DFT results

At the r²SCAN level, Fe3Ni12Ta (No. 123) shows a volume of 11 Å³/atom.

At the r²SCAN level, GaGeHo (No. 194) shows a volume of 20 Å³/atom.

At the r2SCAN+rVV10 level, CdGaSSb (No. 29) shows a volume of 27 Å³/atom.

According to HSE, AsNa2S3 (No. 12) has a volume of 24 Å³/atom.

At the r²SCAN level, Nb2CuSi2 (Immm) shows a volume of 14 Å³/atom.

According to r²SCAN, Fe5Ir3 (No. 65) has a volume of 13 Å³/atom.

According to r²SCAN, Ba3PdAs2 (R-3m) has a volume of 35 Å³/atom.

According to HSE, β-Ag2MoO4 has a volume of 15 Å³/atom. Experiment gives it a volume of 14.45 Å³/atom (298 K, diffraction).

At the r2SCAN+rVV10 level, Cs2O4W (No. 62) shows a volume of 23 Å³/atom.

At the r2SCAN+rVV10 level, Cu4S4Zr (No. 121) shows a volume of 18 Å³/atom.

At the HSE level, MnO6Sn2Zn (No. 146) shows a volume of 12 Å³/atom.

According to r2SCAN+rVV10, MgHg4Se5 (I-4) has a volume of 28 Å³/atom.

According to r²SCAN, Fe5Pt3 (No. 65) has a volume of 14 Å³/atom.

According to r²SCAN, Al11GaO24Se2Sr8 (No. 81) has a volume of 18 Å³/atom.

According to r²SCAN, CdCeRh (No. 189) has a volume of 22 Å³/atom.

According to r2SCAN+rVV10, Hg2CdTeS2 (Cmc21) has a volume of 28 Å³/atom.

At the r2SCAN+rVV10 level, Al7O48SbSi16 (No. 1) shows a volume of 12 Å³/atom.

At the HSE06+D3 level, MgSnF4 (C2) shows a volume of 14 Å³/atom.

According to r2SCAN+U, LiMo2O4 (No. 74) has a volume of 12 Å³/atom.

At the r²SCAN level, Gd3In5O12 (No. 230) shows a volume of 14 Å³/atom.

At the r2SCAN+rVV10 level, K3TaSe4 (I-43m) shows a volume of 31 Å³/atom.

At the r2SCAN+rVV10 level, GeRuSc (No. 189) shows a volume of 16 Å³/atom.

At the r2SCAN+rVV10 level, BeHg3Te4 (No. 215) shows a volume of 31 Å³/atom.

According to r2SCAN+rVV10, CdMg2Te3 (No. 156) has a volume of 34 Å³/atom.